Simulation summary

Q: What does r²SCAN give for Ti$_2$AlN (P6$_3$/mmc, No. 194) (-1.2% biaxial strain in the (0001) plane)?
A: The volume is 12.8 Å³ per atom.

Task: estimate the SCAN result for zinc oxide (F$\bar{4}$3m, No. 216) (-0.75% biaxial strain in the (001) plane).
Answer: volume 11.7 Å³ per atom
In the lab, unstrained ZnO (P63mc) shows a volume of 11.90 Å³/atom (293 K, diffraction).

Q: What does LDA give for β-strontium cyanamide (R$\bar{3}$m, No. 166) (-1.6% biaxial strain in the (0001) plane)?
A: The volume is 16.0 Å³ per atom.
As measured, unstrained SrCN2 (R-3m) has a volume of 17.12 Å³/atom (293 K, diffraction).

Task: estimate the SevenNet-l3i5 (machine-learned potential) result for NbMo$_3$ (P2/m, No. 10).
Answer: volume 16.4 Å³ per atom

Task: estimate the GGA-PBEsol result for CaCd$_2$Sb$_2$ (P$\bar{3}$m1, No. 164).
Answer: volume 28.0 Å³ per atom
In experiments on CaCd2Sb2 (P-3m1), the volume is 28.44 Å³/atom (diffraction).

Task: estimate the GGA-PBEsol result for YScInN$_3$ (I4mm, No. 107).
Answer: volume 12.8 Å³ per atom

Q: What does PET-OMAD-S (machine-learned potential) give for ScTi3Ru4 (Im-3m)?
A: The volume is 14.5 Å³ per atom.

Q: What does GGA-PBEsol give for half-Heusler lithium zinc arsenide (F$\bar{4}$3m, No. 216)?
A: The volume is 17.0 Å³ per atom.

Task: estimate the r²SCAN result for titanium dibromide (Fm$\bar{3}$m, No. 225).
Answer: volume 24.9 Å³ per atom

Task: estimate the r2SCAN+SOC result for AlB2-type ZrB2 (P6/mmm).
Answer: volume 10.3 Å³ per atom
When it is measured, the volume is 10.18 Å³/atom (diffraction).

Q: What does r2SCAN+rVV10 give for GaBP$_2$ (P3m1, No. 156) (at 1.5 GPa)?
A: The volume is 15.5 Å³ per atom.

Task: estimate the LDA result for niobium.
Answer: volume 17.1 Å³ per atom
Experiment gives Nb (Im-3m) a volume of 18.07 Å³/atom (diffraction).

Q: What does GGA-PBEsol give for gamma-copper(I) bromide (F$\bar{4}$3m, No. 216) (at 1.5 GPa)?
A: The volume is 21.3 Å³ per atom.
When CuBr (F-43m) at ambient pressure is measured, the volume is 23.03 Å³/atom (diffraction).

Task: estimate the SCAN result for wurtzite lithium iodide.
Answer: volume 32.7 Å³ per atom
In the lab, LiI (Fm-3m) shows a volume of 27.00 Å³/atom (diffraction).

Task: estimate the PET-OMAD-S (machine-learned potential) result for WNbSi$_4$ (P4/mmm, No. 123).
Answer: volume 13.9 Å³ per atom

Task: estimate the GGA-PBEsol result for InGaN2 (R3m) (+1.2% uniaxial strain along [0001]).
Answer: volume 13.5 Å³ per atom

Q: What does GGA-PBEsol give for Li$_8$I$_7$Cl (Fm$\bar{3}$m, No. 225)?
A: The volume is 24.8 Å³ per atom.

Task: estimate the MS2 result for CdZnS2 (P-4m2).
Answer: volume 22.3 Å³ per atom

Q: What does PBE+D3(BJ) give for zinc silicon nitride (P3m1, No. 156) (+2% biaxial strain in the (0001) plane)?
A: The volume is 10.9 Å³ per atom.

Q: What does PET-OMAD-S (machine-learned potential) give for Sn$_2$Si (I4$_1$/amd, No. 141)?
A: The volume is 22.9 Å³ per atom.

Task: estimate the PET-OMAD-S (machine-learned potential) result for Sc3InN4 (Pm-3m).
Answer: volume 11.5 Å³ per atom

Q: What does GGA-PBEsol give for iron diarsenide (Pnnm, No. 58) (at 10 GPa)?
A: The volume is 13.9 Å³ per atom.
Experiment gives FeAs2 (Pnnm) at ambient pressure a volume of 15.19 Å³/atom (diffraction).

Q: What does GGA-PBEsol give for rock-salt barium sulfide (Fm$\bar{3}$m, No. 225)?
A: The volume is 31.7 Å³ per atom.
Experimentally, it has a volume of 32.58 Å³/atom (diffraction).

Task: estimate the GGA-PBEsol result for CaNiBN (P4/nmm, No. 129).
Answer: volume 11.4 Å³ per atom

Q: What does PET-OMAD-S (machine-learned potential) give for α-magnesium hydride?
A: The volume is 10.0 Å³ per atom.
Experimentally, it has a volume of 10.27 Å³/atom (diffraction).

Task: estimate the r²SCAN result for NaTl-type lithium aluminide.
Answer: volume 16.0 Å³ per atom

Task: estimate the GGA-PBEsol result for HfTi$_2$B$_6$ (R$\bar{3}$m, No. 166).
Answer: volume 8.9 Å³ per atom

Task: estimate the GGA-PBEsol result for wurtzite magnesium selenide (-1% biaxial strain in the (0001) plane).
Answer: volume 25.9 Å³ per atom

Q: What does PET-OMat-S (machine-learned potential) give for sodium azide (R$\bar{3}$m, No. 166) (at 9 GPa)?
A: The volume is 11.9 Å³ per atom.

Q: What does GGA-PBEsol give for zinc-blende cadmium selenide (F$\bar{4}$3m, No. 216)?
A: The volume is 28.2 Å³ per atom.
Experimentally, CdSe (P63mc) has a volume of 28.05 Å³/atom (diffraction).

Q: What does GGA-PBE give for D022 vanadium trialuminide (+4.5% uniaxial strain along [110])?
A: The volume is 15.2 Å³ per atom.

Q: What does MACE-MPA-0 (machine-learned potential) give for Ti$_2$HfCN$_2$ (I4/mmm, No. 139)?
A: The volume is 10.6 Å³ per atom.